First-principles data

At the r²SCAN level, the (110) surface of Sr2GeO4 (P21/m) (7.9 Å film) shows an ionization energy of 4.2 eV. According to r²SCAN, the alpha-TeO₂(1 0 0) surface (P4₁2₁2, No. 92) (7.3 Å slab) has an ionization energy of 6.0 eV. According to rev-vdW-DF2, an atomically thin sheet of Mo₂VTaO₁₁ (R3m, No. 160) (2 layers thick) (remark: doubtful) has an ionization energy of 8.9 eV. At the GGA-PBEsol level, the Cd₂RaP₂(112̄0) surface (P3̄m1, No. 164) (8.8 Å slab) shows an ionization energy of 3.8 eV. According to HISS, the (100) surface of Ge2Si5 (C2/m) (15.7 Å film, hydrogen-capped) has an ionization energy of 5.2 eV. At the HSEsol level, the CdK₂CsF₅(0 1 0) surface (Immm, No. 71) (9.6 Å slab) shows an ionization energy of 7.8 eV. At the HSE level, the Ga₂BN₂P(1 0 0) surface (Imm2, No. 44) (9.6 Å slab) shows an ionization energy of 5.9 eV. At the GGA-PBEsol level, the (110) surface of NaCuC2 (P4/mmm) (15.8 Å film) shows an ionization energy of 5.2 eV. At the HISS+SOC level, the RhCaSiN(1 0 0) surface (P4/nmm, No. 129) (3.9 Å slab) shows an ionization energy of 3.6 eV. According to LDA, the CsSbF₄(1 0 0) surface (C2, No. 5) (3.8 Å slab) has an ionization energy of 7.1 eV. At the PBE0@PBE level, an atomically thin sheet of orthorhombic GeS (Pnma, No. 62) (2 layers thick) shows an ionization energy of 5.5 eV. Experimentally, GeS (orthorhombic (GeS-type, Pnma)) has an ionisation energy of 5.7 eV (photoemission). At the GGA-PBEsol level, the (100) surface of Cd4AsSe2I (I-42m) (12.4 Å film) shows an ionization energy of 5.1 eV. According to BEEF-vdW, a neutral bismuth monovacancy (VBi) in a sheet of Bi₂NiF₈ (calculated in a cell of 33 atoms) (remark: doubtful) has an ionization energy of 8.1 eV. At the PBEsol+D3(BJ) level, the AlCdAsSe(112̄0) surface (R3m, No. 160) (4.1 Å slab) shows an ionization energy of 5.8 eV. At the r²SCAN level, a substitutional phosphorus impurity at the selenium site (PSe) in a sheet of PtHfS₃Se (dopant: P, 16.7%) (remark: doubtful) shows an ionization energy of 6.4 eV. According to HSE, the Ga₂PSb(112̄0) surface (P3m1, No. 156) (10.2 Å slab) has an ionization energy of 5.1 eV. At the r²SCAN level, the Cu₂LaF₆(1 1 0) surface (C2/m, No. 12) (3.7 Å slab) shows an ionization energy of 4.9 eV. At the r²SCAN level, a substitutional bismuth impurity at the tin site (BiSn) in a sheet of Sn₂GeS₂Se₄ (dopant: Bi, 7.14%) shows an ionization energy of 6.2 eV. According to HSE, the HgCd₂SSe₂(112̄0) surface (P3m1, No. 156) (8.5 Å slab) has an ionization energy of 6.2 eV. According to HSE, an atomically thin sheet of Pt₂Sn₂TiSe₁₀ has an ionization energy of 6.1 eV. According to r²SCAN, the TaVO₄(0 1 0) surface (P2₁/c, No. 14) (7.0 Å slab) has an ionization energy of 5.8 eV. At the SOGGA level, the AgMgRbTe₂(1 0 0) surface (I4̄m2, No. 119) (6.7 Å slab) shows an ionization energy of 3.5 eV. According to SCAN+rVV10, the IrPTe(0 1 0) surface (Pca2₁, No. 29) (12.1 Å slab) has an ionization energy of 5.2 eV. At the optB86b-vdW level, the (110) surface of CaSnO3 (Cmcm) (9.0 Å film) shows an ionization energy of 5.9 eV. In experiments on CaSnO3 (Pnma), the ionisation energy is 8.305 eV (film, 12 nm, in situ UPS).